Simulation summary

fcc Ir; r²SCAN; ZPE-induced relative change in equilibrium volume: 0.21 % of volume; V(300 K): 14.29 A^3/atom; density at room temperature: 22.33 g/cm3; static bulk modulus: 377 GPa; inverse compressibility at 0 K: 373 GPa; inverse compressibility at room temperature: 366 GPa; vs lab value: volume = 14.15 Å³/atom (diffraction), density = 22.55 g/cm³ (299 K, X-ray), bulk modulus = 355 GPa (fcc)